Computed values

compound  symmetry  theory  remark  result  measured
Hf₂FeIr₅B₂  No. 127  r²SCAN  -  maximum magnetic moment on an individual atom 3.24 μ_B; magnetization 0.33 T; absolute spin polarisation at the Fermi level 57 %; lowest energy among non-FM spin configurations, referenced to FM 28 meV per magnetic atom  -
ZrCo₂  No. 166  r²SCAN  -  volume 14 A^3/atom  ZrCo2 (Fd-3m): volume 13.89 Å³/atom (diffraction)
VMo₃O₆  No. 146  r2SCAN+U  -  formation enthalpy -2.1 eV/atom  -
Ti₅As₃  No. 193  GGA-PBE  -  formation enthalpy -0.9 eV/atom  -
RbMnO₂  No. 14  r2SCAN+U+rVV10  -  mass per unit volume 5.26 g/cm3  -
BaLaZnOsO₆  No. 146  r²SCAN  -  formation enthalpy -2.4 eV/atom  -
Mn₂TaSi  No. 225  GGA-PBE  -  volume 13 A^3/atom  -
Zn₂Ni₇O₁₀  No. 12  r2SCAN+U  the magnetic order is undecided  maximum magnetic moment on an individual atom 1.65 μ_B; magnetization 0.00 T; lowest energy among non-FM spin configurations, referenced to FM -57 meV per magnetic atom  -